With DFT (LDA), we obtain for Ta2O5 (tantalum pentoxide) in Pmmn ((001) plane strained biaxially by +2.25%) (remark: doubtful: it includes the strain energy of another functional's geometry) an energy relative to the unstrained structure of 31.86 meV per atom.
Calculations on Ti2NbVO8 in Cm (-2% biaxial strain in the (001) plane) with DFT-PBEsol yield a mean atomic volume of 11.9 Å^3/atom.
Calculations on Co2TiRuSi8 in Pmm2 with MACE-MPA-0 (machine-learned potential) yield a Hill shear modulus of 47.62 GPa and a Hill Young's modulus EH of 129.4 GPa.
Calculations on Z phase (NbCrN) ((001) plane strained biaxially by -0.5%) with PET-MAD-S 1.6 (machine-learned potential) yield a mean atomic volume of 11.1 Å^3/atom. In experiments on unstrained NbCrN (P4/nmm), the volume is 11.36 Å³/atom (diffraction).